First-principles data

1. SrCaPBr, (110) film, about 9 Å thick (on the ordered crystal's own axes), with Cd for the outermost Ca: GGA-PBE work function 3.90 eV
2. HfB2 [P-3m1, No. 164], neutral N at an interstitial site (N(i)), 54-site supercell, μ_B at the B-rich limit: PET-OMat-S (machine-learned potential) energy of formation 3.24 eV
3. double perovskite LiSr2ReO6(100) surface [I4/m, No. 87], 11.0 Å thick film: MACE-MPA-0 (machine-learned potential) specific surface energy 0.90 J m⁻²
4. InGaAlP3(010) surface [Imm2, No. 44], 7.9 Å thick film: HSE06@PBE calculated Eg^dir 2.354 eV
5. wurtzite MgTe(10-10) surface, 16.0 Å thick film: LDA ionization potential 6.10 eV
6. altaite (PbTe), neutral Pb antisite on the Te site (Pb(Te)), 32-site supercell, μ_Pb at the Pb-rich limit: PET-OMat-S (machine-learned potential) energy of formation 1.21 eV
7. PtGe2 [Pnnm, No. 58]: SevenNet-l3i5 (machine-learned potential) average volume per atom 18.3 Å³/atom [experiment: volume = 17.39 Å³/atom (diffraction)]
8. ordered Ga0.25Al0.75As0.75Sb0.25(010) surface [Cm, No. 8], 6.1 Å thick film: PBE+D3(BJ) ionization potential 5.01 eV
9. MgNi2O4 [I41/a], In substituting for Mg, 1 in 4: mBJ total spin magnetic moment of the cell 9 Bohr magnetons, maximum spin magnetic moment on a single atom 1.308 Bohr magnetons
10. AlSb [F-43m], (110) surface, 6.6 Å film: MACE-MPA-0 (machine-learned potential) specific surface energy 0.49 J m⁻²
11. Nb2CN(110) surface [P4/mmm, No. 123], 8.8 Å thick film: GGA-PBE work function 3.44 eV
12. 2H-PbI2 [P-3m1, No. 164], two-dimensional crystal, 2-layer stack: LDA electron affinity 3.95 eV
13. α-cristobalite-like CO2(001) surface, 12.7 Å thick film: LDA ionization potential 9.44 eV
14. W2SiGe3 [Amm2]: LDA calculated E_gap 0.00 eV
15. ilmenite-type MgSnO3 [R-3, No. 148]: GGA-PBEsol unit-cell edge length a 5.279 Å, lattice parameter c 14.10 Å, ρ 5.593 g/cm^3, mean NN distance 2.045 Å, shortest interatomic distance 2.041 Å [experiment: a = 5.25, c = 14.09 Å (ilmenite, X-ray diffraction)]
16. PbSiGe2 [P-4m2, No. 115], substitutional Ga on the Si site (Ga(Si)), site fraction 1/8: SevenNet-l3i5 (machine-learned potential) substitution energy -0.09 eV
17. ZrSnS4 [P2/m], sheet, 1 layer: r²SCAN (remark: doubtful: it includes the strain energy of another functional's geometry) formation energy per atom -1.08 eV atom⁻¹
18. AuInSe2 [R3m, No. 160]: PET-OMAD-S (machine-learned potential) formation energy per atom -0.22 eV atom⁻¹
19. LaYAl2O6 [R32, No. 155], neutral Al antisite on the La site (Al(La)), 40 atoms per supercell: PBE0@PBE calculated widest gap in the density of states around EF 6.735 eV, calculated energy gap between occupied and unoccupied states 6.735 eV
20. SiGe [Imm2], Sb substituting for Ge, 1 in 16: GGA-PBE (remark: doubtful: it includes the strain energy of another functional's geometry) substitution energy 0.84 eV
21. rock-salt SnSb(110) surface, 4.3 Å thick film: GGA-PBEsol average DOS within approximately ±0.2 eV of the Fermi level 0.789 states/eV per atom
22. ordered Sn0.5Si0.5Ge2Pb [Amm2, No. 38], neutral Pb antisite on the Si site (Pb(Si)), 32 atoms per supercell: GGA-PBE avg. 1NN radial relaxation around the defect (+ outward, − inward) 0.259 Å, greatest distance moved by any host atom 0.283 Å
23. YScSi2O7 [C2, No. 5], neutral native O interstitial (O(i)), 33 atoms per supercell: LDA calculated widest gap in the density of states around EF 3.196 eV, calculated energy gap between occupied and unoccupied states 3.196 eV
24. ThPd4Al8 [I4/mmm, No. 139], substitutional Zn on the Pd site (Zn(Pd)), doped with 6.25% zinc: GGA-PBEsol average DOS within approximately ±0.4 eV of the Fermi level 0.338 states/eV per atom
25. face-centered tetragonal In(001) surface, 11.6 Å thick film: GGA-PBE calculated E_gap 0.00 eV [experiment: bulk In (I4/mmm): band gap = 0 eV (a metal, no gap)]
26. Hf4WC5 [R-3m]: r²SCAN average DOS within approximately ±0.4 eV of the Fermi level 0.188 states/eV per atom
27. SbVSe4 [P2/m]: LDA average DOS within approximately ±0.2 eV of the Fermi level 0.494 states/eV per atom, maximum spin magnetic moment on a single atom 0.000 Bohr magnetons
28. ScFeCl6 [R3], sheet, 1 layer: LAK electron affinity 6.40 eV
29. CdHg5S5Se [P3m1, No. 156]: MACE-MPA-0 (machine-learned potential) GH 13.97 GPa, Young's modulus (Voigt–Reuss–Hill average) 38.06 GPa, stiffness matrix element C11 64.91 GPa, stiffness matrix element C12 38.84 GPa, stiffness matrix element C13 32.09 GPa, stiffness matrix element C33 79.84 GPa
30. BeGeAs2 [R3m]: PW91 average DOS within approximately ±0.2 eV of the Fermi level 0.050 states/eV per atom
31. ordered In0.2Ga0.6Al0.2P(11-20) surface [R3m, No. 160], 7.8 Å thick film: r²SCAN calculated E_gap 1.60 eV
32. NbWMo2(010) surface [Cmm2, No. 35], 9.1 Å thick film: r²SCAN specific surface energy 2.98 J m⁻²